First-principles data

DFT (LDA) gives CdI2-type manganese diiodide (under an applied pressure of 2 GPa) (remark: not the ground state) a mean atomic volume of 29 Å3/atom. DFT-PBE predicts that thiospinel CoNi2S4 has a density of states within about 0.4 eV of the Fermi energy of 0.556 states/eV per atom. PET-OMat-S (machine-learned potential) gives BInN2 (P3m1, No. 156) an E_f of 0.1 eV atom⁻¹. DFT-PBE predicts that A15 Mo3Ga (Pm-3n) (+0.75% biaxial strain in the (001) plane) has a ρ of 9.613 g/cm3, an average nearest-neighbor distance ⟨d_NN⟩ of 2.558 Å, a shortest center-to-vertex distance in the Ga coordination polyhedron of 2.769 Å, a maximum distance from Ga to its first-shell neighbors of 2.795 Å and a perpendicular strain ε_⊥ along the (001) normal of -0.450 %. DFT-PBE gives CoFeNbSi (F-43m, No. 216) (under uniaxial strain of +3% in the [110] direction) a net spin moment of 0.5 Bohr magnetons per atom. PET-MAD-S 1.6 (machine-learned potential) gives Ga2AlNAs2 (P3m1) an E_f of -0.4 eV atom⁻¹. DFT-PBEsol predicts that ordered BaZr0.5Hf0.5O3 (P4/mmm, No. 123) (remark: doubtful) has a hole conductivity effective mass (directional harmonic mean) of 1.157 m_e. DFT-PBE predicts that ordered Mg0.4Cd0.2Zn0.4O (R3m, No. 160) (under uniaxial strain of +2% in the [11-20] direction) has a strain averaged over the two transverse directions of -0.697 %. WC gives Ru2PtAg (P3m1) (-1.5% biaxial strain in the (0001) plane) a density of states within about 0.4 eV of the Fermi energy of 0.689 states/eV per atom. DFT-PBEsol predicts that Al3Co3MoTi (R-3m, No. 166) has an E_f of -0.2 eV atom⁻¹. DFT-r2SCAN gives CuGaO2 (R3m) a density of states within about 0.2 eV of the Fermi energy of 0.337 states/eV per atom. DFT-r2SCAN predicts that aluminum orthotantalate (P-4m2, No. 115) (under an applied pressure of 4 GPa) (remark: doubtful) has a hole conductivity effective mass (directional harmonic mean) of 1.051 m_e. DFT-PBE predicts that HfTa (Cmmm, No. 65) ([001]–[010] shear strain: +1.5%) has an average nearest-neighbor distance ⟨d_NN⟩ of 2.952 Å, a shortest center-to-vertex distance in the Ta coordination polyhedron of 2.952 Å and a maximum distance from Ta to its first-shell neighbors of 2.969 Å. DFT-PBE predicts that a two-dimensional structure of ordered MoS1.5Se0.5 (+2% in-plane biaxial strain) has a hole conductivity effective mass (directional harmonic mean) of 2.187 m_e, an elastic strain energy of 10.48 meV/atom and a mean normal membrane stress (tension positive) of 2.875 N/m. DFT-PBE gives F3O4PSn3 (R3, No. 146) ((0001) biaxial strain, ε = -0.5%) an electron effective mass m* of 0.88 m_e. DFT-PBE gives a two-dimensional structure of Ga6SSe2Te3 (uniaxial ε = +6% along the shortest lattice translation) an elastic strain energy of 19.40 meV/atom and a uniaxial stress as force per unit width (positive for tension) of 2.997 N/m. DFT-r2SCAN gives AsBrNi2 (P3m1, No. 156) (under an applied pressure of 4 GPa) a net spin moment of 0.4 Bohr magnetons per atom. rev-vdW-DF2 gives Ag2F12HfMo (Cmmm, No. 65) (remark: doubtful) a b of 7.305 Å and a lattice parameter c of 9.541 Å. Experiment gives MgGeN2 (Pna21) a band gap of 4.28 eV (film, optical transmittance). PBE0 predicts that magnesium germanium nitride (P3m1, No. 156) has a calculated band gap of 2.2 eV. DFT-PBEsol gives CoFePt6 (I4/mmm) a mean atomic volume of 14 Å3/atom. DFT (LDA) predicts that YSc2N3 (P4/mmm) (-0.75% biaxial strain in the (100) plane) has an elastic strain energy of 2.151 meV/atom and an average in-plane normal stress (+ tensile, − compressive) of -3.567 GPa. DFT-PBEsol predicts that AsNi3 (P63/mmc, No. 194) has a unit-cell parameter a of 5.032 Å, a lattice parameter c of 4.054 Å, a ρ of 9.376 g/cm3 and an average nearest-neighbor distance ⟨d_NN⟩ of 2.492 Å. DFT (LDA) gives EuO6PbTi2 (I-42m, No. 121) a net spin moment of 0.7 Bohr magnetons per atom. DFT-r2SCAN gives Ru2W (P-3m1, No. 164) a density of states within about 0.2 eV of the Fermi energy of 0.875 states/eV per atom, a mean Fermi velocity ⟨v_F⟩ of 3.989 10⁵ m/s, an arithmetic mean of the Voigt and Reuss shear moduli of 99.42 GPa, an E_VRH of 269.3 GPa, a C11 of 535.8 GPa and a C12 of 265.9 GPa.